{"compound": "HfTi2SiO8", "space_group": "Pmmm", "system": "at 7.5 GPa", "method": "LAK", "volume per atom [A^3/atom]": 10.3}
{"compound": "CrW2CN2", "space_group": "Amm2", "system": "uniaxially strained by +1% along [100]", "method": "DFT-PBEsol", "volume per atom [A^3/atom]": 9.5}
{"compound": "beta-RuP4", "space_group": "P-1", "experiment": "volume 15.44 Å³/atom (diffraction)", "method": "DFT-PBEsol", "volume per atom [A^3/atom]": 15.3}
{"compound": "Ga3AlN4", "space_group": "Amm2", "method": "DFT (r2SCAN)", "volume per atom [A^3/atom]": 11.2}
{"compound": "PbMoS2Se2", "space_group": "Cm", "method": "rev-vdW-DF2", "volume per atom [A^3/atom]": 22.8}
{"compound": "wurtzite GaP", "space_group": "P63mc", "experiment": "GaP (F-43m): volume 20.24 Å³/atom (diffraction)", "method": "DFT-PBEsol", "volume per atom [A^3/atom]": 20.1}
{"compound": "BaPd2P2", "space_group": "P4/mmm", "system": "at 2 GPa", "method": "DFT-PBE", "volume per atom [A^3/atom]": 20.4}
{"compound": "GaSi11", "space_group": "Cm", "method": "DFT-PBEsol", "volume per atom [A^3/atom]": 15.2}
{"compound": "Cu2SiO4", "space_group": "Fd-3m", "method": "PET-OMat-S (machine-learned potential)", "volume per atom [A^3/atom]": 9.8}
{"compound": "LaLuAl2O6", "space_group": "Imm2", "method": "DFT-PBEsol", "volume per atom [A^3/atom]": 10.4}
{"compound": "TiRuP", "space_group": "P-62m", "system": "under 2 GPa pressure", "method": "DFT-PBEsol", "volume per atom [A^3/atom]": 13.3}
{"compound": "PbSrTi2O6", "space_group": "P4mm", "system": "uniaxially strained by +3% along [110]", "method": "PET-OMAD-S+D3(BJ) (machine-learned potential)", "volume per atom [A^3/atom]": 11.8}
{"compound": "SnSiC2", "space_group": "P3m1", "system": "+2.4% isotropic strain within the (0001) plane", "method": "DFT-PBE", "volume per atom [A^3/atom]": 13.9}
{"compound": "Mg2ZrHfS6", "space_group": "R3", "method": "DFT-PBE", "volume per atom [A^3/atom]": 21.2}
{"compound": "GaAl4P5", "space_group": "Imm2", "method": "DFT-PBE", "volume per atom [A^3/atom]": 20.9}
{"compound": "Si3GeSn2", "space_group": "Imm2", "method": "DFT (r2SCAN)", "volume per atom [A^3/atom]": 24.9}
{"compound": "Ba2CaTeO6", "space_group": "I4/m", "method": "DFT-PBE", "volume per atom [A^3/atom]": 15.3}
{"compound": "Hg2ZnTe3", "space_group": "Imm2", "method": "DFT (r2SCAN)", "volume per atom [A^3/atom]": 33.0}
{"compound": "SnSiO4", "space_group": "Cmmm", "method": "r2SCAN+D3(BJ)-ATM", "volume per atom [A^3/atom]": 9.8}
{"compound": "HfZr2O6", "space_group": "Immm", "system": "under 4 GPa pressure", "method": "DFT-PBEsol", "volume per atom [A^3/atom]": 10.6}
{"compound": "TaNbGe4", "space_group": "P2", "method": "DFT-PBEsol", "volume per atom [A^3/atom]": 15.8}
{"compound": "Ga5P3As2", "space_group": "R3m", "method": "PET-MAD-S 1.6 (machine-learned potential)", "volume per atom [A^3/atom]": 21.2}
{"compound": "TlBiSe2", "space_group": "R-3m", "method": "DFT-PBEsol", "volume per atom [A^3/atom]": 28.6}
{"compound": "Sr2Zr2OSe5", "space_group": "Amm2", "method": "DFT-PBE", "volume per atom [A^3/atom]": 27.4}